Computed values

formula	symmetry	case	functional	result	experimental value
tetragonal Li₄CaN₂ (lithium calcium nitride)	I4₁/amd, no. 141	-	DFT (r2SCAN)	theoretical density 1.78 g/cc; ΔE vs. competing phases 0 meV atom⁻¹; cohesive energy Ec 3.15 eV/atom	-
BiTi2NS2	R-3m	-	DFT (r2SCAN)	cell volume per atom 17 Å3/atom	-
hexagonal BaLaAgBr₆ (barium lanthanum silver bromide)	P-6, no. 174	-	r2SCAN+rVV10	static dielectric constant ε0 10	-
Ba2MgZnS4	Cm	-	r2SCAN+rVV10	theoretical density 4.06 g/cc; cohesive energy Ec 4.40 eV/atom	-
tetragonal Be₂CuBS₄	I-4, no. 82	-	DFT (r2SCAN)	cell volume per atom 14 Å3/atom	-
spinel Al₂HgSe₄	-	-	r2SCAN+rVV10	theoretical density 5.94 g/cc; ΔE vs. competing phases 38 meV atom⁻¹; cohesive energy Ec 3.50 eV/atom	density 6.06 g/cm³ (spinel, metastable high-pressure phase, X-ray density)
orthorhombic ThBeB₂O₆	Pca2₁, no. 29	spin-unpolarized	DFT (r2SCAN)	calculated band gap 4.9 eV	-
orthorhombic AlPS₄ (aluminum thiophosphate)	P222, no. 16	-	HSE06+D3	cell volume per atom 24 Å3/atom	volume 23.99 Å³/atom (diffraction)